Mg₃BeS₄ [Pmn2₁, orthorhombic] | r²SCAN | STH binding energy: 0.13 eV | separation between the STH level and the top of the valence band: 0.96 eV
BeSiN₂ [Pmc2₁, orthorhombic] | r²SCAN | average volume per atom: 8.3 A^3/atom [observed: BeSiN2 (Pna21): volume 8.36 Å³/atom (diffraction)]